Simulation summary

| formula | space group | theory | average volume per atom [Å³/atom] | expt. |
|---|---|---|---|---|
| monoclinic SiC2F5 | C2/m, monoclinic | r2SCAN+rVV10 | 14 | - |
| tetragonal Mo2ReSi6 | I4/mmm, tetragonal | r2SCAN meta-GGA | 13 | - |
| hexagonal IrAl3 | P63/mmc, hexagonal | r2SCAN meta-GGA | 15 | - |
| tetragonal Sr2Mn2CuAs2O2 | I-4m2, tetragonal | r2SCAN meta-GGA | 17 | - |
| orthorhombic Cs2IrH5 | Fmm2, orthorhombic | r2SCAN meta-GGA | 23 | - |
| triclinic CuWO4 | - | r2SCAN meta-GGA | 11 | volume 11.10 Å³/atom (diffraction) |
| tetragonal TbMg2Ru | P4mm, tetragonal | r2SCAN meta-GGA | 21 | - |
| orthorhombic Rb2NiP2 | Pnma, orthorhombic | r2SCAN meta-GGA | 29 | - |
| tetragonal K35PtF39 | P4/m, tetragonal | r2SCAN+rVV10 | 19 | - |
| orthorhombic TaIrAs | Pnma, orthorhombic | r2SCAN meta-GGA | 16 | - |
| trigonal Ca6Zr5TiF36 | P-3m1, trigonal | PBE0 | 19 | - |
| SrLaMgOsO6 | R3 | r2SCAN meta-GGA | 12 | - |
| Li2CoF4 | Imma | r2SCAN+U | 10 | - |
| orthorhombic GdC2 | Cmcm, orthorhombic | r2SCAN meta-GGA | 13 | - |
| Ba3Mn9Sb2As6 | I4mm | r2SCAN+rVV10 | 23 | - |
| monoclinic Li7GdAg2 | C2/m, monoclinic | r2SCAN meta-GGA | 20 | - |
| B1 HoS | - | r2SCAN+rVV10 | 20 | volume 20.36 Å³/atom (diffraction) |
| Tl2HfCl6 | I4/m | DFT (PBE) | 31 | - |
| monoclinic Mg2As2O5 | C2/c, monoclinic | DFT (PBE) | 17 | - |
| orthorhombic LaNi6P2 | Cmcm, orthorhombic | r2SCAN meta-GGA | 14 | - |
| cubic K2NaReH6 | Fm-3m, cubic | r2SCAN+rVV10 | 14 | - |
| rhombohedral Be6CN3 | R-3, rhombohedral | r2SCAN meta-GGA | 8 | - |
| Ni7Ga2O10 | P-3m1 | r2SCAN+U | 10 | - |
| sodalite-type Sr4Al6O12S | - | r2SCAN meta-GGA | 17 | - |
| cubic Cs2InGaF6 | Fm-3m, cubic | r2SCAN+rVV10 | 18 | - |
| tetragonal ZrO2 | I41/acd, tetragonal | r2SCAN meta-GGA | 11 | ZrO2 (P21/c): volume 11.74 Å³/atom (diffraction) |
| tetragonal K3Rh8As4Te4 | I4/mmm, tetragonal | r2SCAN+rVV10 | 24 | - |
| orthorhombic KCr2H5 | Imm2, orthorhombic | r2SCAN meta-GGA | 12 | - |
| monoclinic La3SbSe3 | C2, monoclinic | r2SCAN+rVV10 | 28 | - |
| trigonal CsSb | P3121, trigonal | HSEsol | 48 | CsSb (P212121): volume 46.16 Å³/atom (diffraction) |
| YFe(BO3)2 | P-31c | r2SCAN+U | 10 | - |
| CsMnF4 | P4/n | r2SCAN+rVV10 | 16 | volume 17.45 Å³/atom (293 K, diffraction) |